{"compound": "AlCo6Si", "space_group": "P4/mmm, #123", "system": "neutral missing cobalt atom", "method": "r2SCAN", "change of the net moment by a vacancy [μB]": -1.61}
{"compound": "ZrSc2N3", "space_group": "C2/m, #12", "method": "r2SCAN", "surface energy of the lowest termination of the easiest face [J/m²]": 1.47, "work function of the lowest termination of the easiest face [eV]": 2.09}
{"compound": "Ti5La4Te3O24", "space_group": "P1, #1", "method": "r2SCAN", "shear modulus [GPa]": 50, "Young's modulus [GPa]": 131}
{"compound": "BiLaOTe2", "space_group": "P4/nmm, #129", "method": "optB86b-vdW", "volume [Å³/atom]": 29.1}
{"compound": "Cu3Ni5", "space_group": "R-3m, #166", "method": "r2SCAN", "shear modulus [GPa]": 85, "Young's modulus [GPa]": 222}
{"compound": "rock-salt RbI", "space_group": "Fm-3m", "expt.": "formation enthalpy = -333.9 kJ/mol (B1, 298.15 K)", "method": "r2SCAN", "formation energy [eV/atom]": -1.73}
{"compound": "Zr7AgO16", "space_group": "P1, #1", "method": "HSE06", "calculated band gap [eV]": 1.46}
{"compound": "Ga2BaB2O7 (1 1 0) surface", "space_group": "Cmcm, #63", "method": "r2SCAN", "ionization energy [eV]": 6.57}
{"compound": "Ca2Si5N8", "space_group": "Cc, #9", "expt.": "optical gap = 4.96 eV (roughly, at an unstated temperature, by diffuse reflection, on a powder)", "method": "G₀W₀@r2SCAN", "calculated band gap by G0W0 [eV]": 5.42}
{"compound": "Hf4MgN5", "space_group": "I4/m, #87", "method": "r2SCAN", "density [g/cm³]": 11.86, "energy above competing phases [meV/atom]": 17, "cohesive energy [eV/atom]": 6.99, "states at Fermi level [per eV per atom]": 0.19}
{"compound": "Cd4MgTe5", "space_group": "P3m1, #156", "method": "r2SCAN+rVV10", "bulk modulus [GPa]": 41}
{"compound": "SnTlS3", "space_group": "P-1, #2", "method": "derived from HSE06, and from the study of self-trapping (r2SCAN+rVV10, with the carrier's self-interaction removed), with any spin-orbit correction", "calculated band gap, with any spin-orbit shift, less the depth of the self-trapped hole's level [eV]": 1.08}
{"compound": "wolframite-type scandium tantalate", "space_group": "P2/c, #13", "method": "r2SCAN", "volume [Å³/atom]": 11.7}
{"compound": "In2CdGeAs4", "space_group": "I-42m, #121", "method": "HSEsol", "formation energy [eV/atom]": -0.23}
{"compound": "CdZnSn2As4", "space_group": "I-4", "method": "HSE06+D3", "formation energy [eV/atom]": -0.17}
{"compound": "GeNb2O6", "space_group": "C2/c, #15", "system": "silver-for-germanium substitution", "method": "the study of a defect (r2SCAN, along one configuration coordinate)", "width of the defect's emission band at half its height, at 300 K [eV]": 0.59, "defect's Huang-Rhys factor": 13.4}